HSEsol predicts that a sheet of VSe2 has a net magnetization of 0.3 μ_B/atom.
revPBE predicts that a sheet of MnCl2 (on the lattice of CoCl2) has a net magnetization of 1.7 μ_B/atom.
PBEsol gives the barium iron vanadium oxide Ba2FeVO6 (space group Pmm2) (uniaxial strain ∥ [100]: -2.4%, transverse dimensions constant) a net magnetization of 0.4 μ_B/atom.
PBE+U predicts that CuNi3O2F6 (space group P21/c) has a net magnetization of 0.5 μ_B/atom.
In the lab, Fe3Sn2 (R-3m) shows a net moment of 1.26 μB/atom (roughly, at 5 K, by magnetometry, on a single crystal). SCAN gives the Fe-Sn compound Fe3Sn2 (space group R-3m) a net magnetization of 1.4 μ_B/atom.
rSCAN gives the cadmium cobalt fluoride CdCoF4 (space group Cmmm) ((010)-layered antiferromagnetic order) a net magnetization of 0.0 μ_B/atom.
PBE predicts that the ruthenium germanide Ru2Ge3 (space group I4/mmm) has a net magnetization of 0.2 μ_B/atom.
PBE+U predicts that Mn4AlSiO8 (space group P-1) has a net magnetization of 0.1 μ_B/atom.
PBE predicts that the calcium manganese germanide Ca2Mn3Ge2 (space group Pmma) has a net magnetization of 0.0 μ_B/atom.
r2SCAN predicts that Na2V2O3F2 (space group C2/m) has a net magnetization of 0.0 μ_B/atom.
PBE predicts that the Fe-Pt-Pd-Ni compound Fe3PtPd4Ni4 (space group Pmm2) (under +1.5% shear between [100] and [010]) has a net magnetization of 1.1 μ_B/atom.
r²SCAN+rVV10 gives MoVSSe3 (space group P3m1) ((0001)-plane biaxial strain: +2%) a net magnetization of 0.2 μ_B/atom.
revPBE predicts that the Ni-Al-Fe compound Ni2AlFe (space group P4/mmm) (uniaxial strain ∥ [001]: +3%, transverse dimensions constant) has a net magnetization of 0.9 μ_B/atom.
PBE predicts that TaNbCo4 (space group F-43m) (remark: doubtful) has a net magnetization of 0.0 μ_B/atom.
PBE predicts that the tungsten iron boride WFe2B3 (space group C2/m) has a net magnetization of 0.5 μ_B/atom.
optB86b-vdW gives the cobalt silver aluminum arsenide Co2Ag2AlAs (space group P3m1) (under uniaxial strain of +3% in the [0001] direction) (remark: doubtful) a net magnetization of 0.0 μ_B/atom.